Calculated properties

r2SCAN predicts that fluorite-type LuH$_{2}$ (space group Fm$\bar{3}$m, cubic) (remark: without LO-TO splitting) has a highest phonon wavenumber at q = 0 (without LO–TO splitting) of 1217 cm-1. When it is measured, the highest zone-centre phonon is 1200 cm⁻¹ (powder, Raman spectroscopy). PBEsol predicts that zinc blende SnGe (remark: without LO-TO splitting) has a highest phonon wavenumber at q = 0 (without LO–TO splitting) of 230 cm-1.